Simulation summary

## tetragonal IrIn6 in P4/mmm, tetragonal, +3% biaxial strain in the (110) plane
r2SCAN+SOC results
theoretical band gap: 0.00 eV

## tetragonal Ga2Te5 in I4/m, tetragonal
revM06 results
theoretical band gap: 3.08 eV
measured: Ga2Te5 (I4/m): smallest direct gap 1.36 eV (film, optical absorption corrected for scattering)

## RuNO2F6 in Cmmm, at 1.5 GPa
rVV10 results
remark: doubtful: it relaxed to a cell whose proportions differ from the given one's by over 8%
theoretical band gap: 1.16 eV

## rhombohedral Si2Te3 in R-3m, rhombohedral
HSE06 results
theoretical band gap: 0.00 eV
measured: Si2Te3 (hexagonal, P-31c): band gap 1.89 eV

## rhombohedral SrAg2PbCl6 in R-3, rhombohedral
HISS results
theoretical band gap: 5.14 eV

## 2H-WS2, +1% uniaxial strain along [1-100]
DD-r2SCANH results
theoretical band gap: 1.49 eV
measured: unstrained WS2 (2H, P63/mmc): band gap 1.35 eV (bulk)

## monoclinic Pb6S5 in C2/m, monoclinic, +1% biaxial strain in the (001) plane
r2SCAN results
theoretical band gap: 0.00 eV

## monoclinic Sc6As2PS3 in C2/m, monoclinic
HSE06 results
theoretical band gap: 0.00 eV

## rock salt TaC in Fm-3m, cubic, +1.5% uniaxial strain along [111]
N12 results
theoretical band gap: 0.00 eV

## kesterite Cu2ZnGeTe4, +1% biaxial strain in the (110) plane
PBEsol+U results
theoretical band gap: 0.00 eV

## orthorhombic BaSr2S3 in Immm, orthorhombic
DD-RSH-CAM results
theoretical band gap: 3.36 eV

## orthorhombic ordered In0.5Al0.5BN2 in Pmm2, orthorhombic
evGW@r2SCAN results
theoretical band gap: 3.71 eV